Computed values

technetium (Tc) (space group P-3m1) by r2SCAN+rVV10 => mean atomic volume 14 Å3/atom; vs observed: Tc (P63/mmc): volume = 14.30 Å³/atom (diffraction)
LaPtCd (space group P-62m) by DFT (r2SCAN) => mass per unit volume 10.39 g/cm³, decomposition energy (negative if stable) -13 meV atom⁻¹, cohesive energy per atom 4.51 eV/atom, N(EF) 0.75 per eV per atom